First-principles data

AgCu₂Fr₃Sb₂ (C2/m); r²SCAN; cell volume per atom 38 Å3/atom
W₃MoTa₄N₄ (I4mm); r²SCAN; cell volume per atom 12 Å3/atom
SrCoN2 (Cmce); PET-OMat-S (machine-learned potential); cell volume per atom 14 Å3/atom
Hg3SeTe2 (Cm); HSE06; cell volume per atom 33 Å3/atom
Pd₂Ti (I4/mmm); r²SCAN; cell volume per atom 15 Å3/atom
HgAg₂Br₄ (Fmm2); GFN1-xTB (tight binding); cell volume per atom 34 Å3/atom
Sc₂PBi (R3m); PBEsol; cell volume per atom 22 Å3/atom
RuCa₂Si₂ (C2/m); PET-OMAD-S (machine-learned potential); cell volume per atom 20 Å3/atom
Ga₄YLaCa₂Ge₄ (C2/m); r²SCAN; cell volume per atom 23 Å3/atom
Ga₂CuZr₆ (P6̄2m); PBEsol; cell volume per atom 20 Å3/atom
pyrochlore Sc₂Si₂O₇; PBEsol; cell volume per atom 9 Å3/atom; vs measured: Sc2Si2O7 (C2/m): volume = 11.47 Å³/atom (diffraction)
Pb₄Ru₄Y₃LaSi₄ (Cm); PET-OMat-S (machine-learned potential); cell volume per atom 22 Å3/atom
TlAt (Fm-3m); r²SCAN; cell volume per atom 46 Å3/atom
V4N (Pm-3m); PBEsol; cell volume per atom 12 Å3/atom
NbV3Se8 (Imm2); r2SCAN+D3(BJ); cell volume per atom 21 Å3/atom
GdBiO4 (P21/c); r²SCAN; cell volume per atom 14 Å3/atom